* monoclinic CuCoBa₄O₆ in C2/m: r²SCAN highest spin moment of any atom 1.685 μB
* monoclinic CoMg₂Sr₃O₆ in C2: rev-vdW-DF2 highest spin moment of any atom 2.382 μB
* tetragonal Al₂MnTe₄ in I4̄2m: r²SCAN highest spin moment of any atom 4.489 μB
* AgO2F6 in P-1, at 1 GPa: DFT-LDA highest spin moment of any atom 0.405 μB
* Cs2MoOF5 in I4mm, -1.2% biaxial strain in the (001) plane: DFT-LDA highest spin moment of any atom 0.815 μB, energy relative to the unstrained structure 0.583 meV/atom, half-trace of the in-plane stress tensor (compression negative) -0.434 GPa
* stannite SnMnCu₂S₄ in I4̄2m, under biaxial strain of +1% in the (110) plane: r²SCAN highest spin moment of any atom 4.319 μB, energy relative to the unstrained structure 1.542 meV/atom, half-trace of the in-plane stress tensor (compression negative) 1.224 GPa [experiment: unstrained SnMnCu2S4 (I-42m): ordered moment = 4.28 μB (single crystal, for Mn, 2 K, single-crystal neutron diffraction)]
* rhombohedral MnCaSi₂O₆ in R3̄, uniaxial strain ε = -3% along [112̄0]: HSE highest spin moment of any atom 4.458 μB, energy relative to the unstrained structure 4.179 meV/atom, axial stress under uniaxial loading (tensile positive) -3.446 GPa
* tetragonal FeNaI₄ in I4̄: GGA-PBEsol (remark: not the ground state) highest spin moment of any atom 3.571 μB, harmonic mean of the directional hole effective masses 0.978 m_e
* orthorhombic AlMnF₅ in Immm, under biaxial strain of +0.8% in the (100) plane: mTASK highest spin moment of any atom 4.758 μB [experiment: unstrained AlMnF5 (phase not stated): ordered moment = 4.05 μB (for Mn, 1.2 K)]
* spinel Ni₂GeO₄, under biaxial strain of +1% in the (001) plane: HSE highest spin moment of any atom 1.741 μB, energy relative to the unstrained structure 1.958 meV/atom, half-trace of the in-plane stress tensor (compression negative) 3.110 GPa [experiment: unstrained Ni2GeO4 (cubic, Fd-3m): ordered moment = 2.2 μB (for Ni, 4.2 K)]
* monoclinic CoC₂N₂S₂ in C2/m, under an applied pressure of 2 GPa: DFT-LDA highest spin moment of any atom 0.562 μB [experiment: CoC2N2S2 (C2/m) at ambient pressure: ordered moment = 3.02 μB (for Co, 1.5 K, neutron powder diffraction)]
* rhombohedral PtCuF₆ in R3̄, uniaxial strain ε = +2% along [0001]: HSE highest spin moment of any atom 0.873 μB